First-principles data

According to optB88-vdW, Zr3RhPd2Al3 in P-62m has a calculated band gap of 0.00 eV.
According to AM05, Pb6Bi3IBr2 in C2/m has a calculated band gap of 0.00 eV.
At the evGW0@r2SCAN level, ordered Sc0.5Al0.5N in P3m1, No. 156 shows a calculated band gap of 4.51 eV.
According to HSE03, MgRh5 in P-62m, No. 189 (+2% biaxial strain in the (0001) plane) has a calculated band gap of 0.00 eV.
According to DFT (PBEsol), Ag2ZnSiTe4 in I-4, No. 82 (on the lattice of Ag2ZnTiTe4) has a calculated band gap of 0.53 eV.
According to HSE06 hybrid DFT, GaAlB2P4 in Pm has a calculated band gap of 1.16 eV.
At the HSE06 hybrid DFT level, Y2PtPdP2 in P-6m2 shows a calculated band gap of 0.00 eV.
Experiment gives WS2 (layered van der Waals crystal, P63/mmc) a band gap of 1.4 eV (300 K, ionic liquid-gated ambipolar transistor transfer curves). At the DD-RSH-CAM level, 2H-tungsten disulfide in P6_3/mmc, No. 194 (at 3 GPa) shows a calculated band gap of 1.32 eV.
At the r2SCAN meta-GGA level, Rb2KI3 in P-3m1 shows a calculated band gap of 4.47 eV.
According to r2SCAN50, K2LiScI3Br3 in Cm, No. 8 has a calculated band gap of 6.42 eV.
According to HISS, TaWAu8 in Cmmm, No. 65 has a calculated band gap of 0.00 eV.
At the DFT-LDA level, Ag2AlBO4 in I-4, No. 82 shows a calculated band gap of 0.79 eV.
In experiments on unstrained Cu0.8Ni0.2 (alloy), the band gap is 0 eV (metallic, no gap). At the DFT-LDA level, NiCu4 in I4/m, No. 87 (on the lattice of TiCu4) shows a calculated band gap of 0.00 eV.
At the M06-SX level, Ag3NbS2Te2 in Cmm2 shows a calculated band gap of 2.02 eV.
At the HSE06 hybrid DFT level, BaSrHgP2 in Cmc2_1, No. 36 shows a calculated band gap of 1.04 eV.
At the AM05 level, Ir3Au in R-3m, No. 166 (+2% biaxial strain in the (0001) plane, other dimensions held) shows a calculated band gap of 0.00 eV.